{"formula": "Cs₂HOCl", "sg": "P2₁/m, monoclinic", "xc": "B1WC", "calculated smallest direct gap [eV]": 5.184}
{"formula": "Al₆Si₅", "sg": "R3̄c, rhombohedral", "case": "-2.4% (0001) biaxial strain, out-of-plane dimension fixed", "xc": "DFT (PBEsol)", "calculated band gap [eV]": 0.31}
{"formula": "Ga2Al2As3Sb", "sg": "C2", "xc": "DFT (PBEsol)", "formation energy [eV/atom]": -0.29}
{"formula": "TiMnPb", "sg": "P6₃/mmc, hexagonal", "xc": "r2SCAN+rVV10", "remark": "doubtful", "magnetic moment [μB/atom]": 0.68}
{"formula": "Cs2PdH4", "sg": "P42/mnm", "xc": "DFT (r2SCAN)", "formation energy [eV/atom]": -0.36}
{"formula": "B20 nickel monosilicide", "case": "biaxially strained by -3% in the (001) plane", "measured": "NiSi (Pnma): highest zone-centre phonon = 398 cm⁻¹ (film, Raman scattering at room temperature)", "xc": "DFT (r2SCAN)", "remark": "without LO-TO splitting", "highest zone-center phonon [cm-1]": 407}
{"formula": "calcium trisulfide (CaS₃)", "sg": "Aea2, orthorhombic", "xc": "PBEsol+D3", "formation energy [eV/atom]": -1.22}
{"formula": "Fe₂PtPd", "sg": "P4/mmm, tetragonal", "case": "biaxially strained by +1.6% in the (001) plane", "xc": "EAM (force field)", "energy relative to the unstrained cell [meV/atom]": 1.702, "mean in-plane stress, positive in tension [GPa]": 1.032}